First-principles data

Calculations on TiV4Mo (space group Cmmm) with HISS yield a calculated electronic band gap of 0.0 eV.
In experiments on C10H6F6N2O2 (P-1) at ambient pressure, the volume is 10.64 Å³/atom (294 K, diffraction). Calculations on C10H6F6N2O2 (space group P-1, #2) (at 4 GPa) with rVV10 yield a V/N of 9 Å^3/atom.
As measured, unstrained MoN (P63mc) has a band gap of 0 eV (a metal, no gap). Calculations on MoN (space group Pnma) (-2.4% uniaxial strain along [001]) with PBEsol+DMFT yield a calculated electronic band gap of 0.0 eV.
Calculations on MoVS4 (space group R3m, #160) with rev-vdW-DF2 yield a lattice constant a of 3.168 angstrom, a unit-cell parameter c of 35.82 angstrom, a theoretical density of 4.403 g/cm³ and an average nearest-neighbor distance ⟨dNN⟩ of 2.379 angstrom.
As measured, HgCN2 (P21/c) at ambient pressure has a volume of 15.25 Å³/atom (diffraction). Calculations on HgCN2 (space group P21/c, #14) (at 4 GPa) with r²SCAN+rVV10 yield a V/N of 14 Å^3/atom.
Calculations on Hf6Co4Cu5Au (space group Amm2) (at 12 GPa) with r2SCAN yield a longest Cu–X distance (X = first-shell neighbor) of 3.112 angstrom and a relative change in volume ΔV/V0 of -6.603 %.
With WC, we obtain for Sn2C (space group Fm-3m, #225) a formation energy from the elements of 1.3 eV per atom.
With PBEsol+D3(BJ), we obtain for MgCdZn4Te6 (space group P3m1, #156) a calculated electronic band gap of 0.9 eV.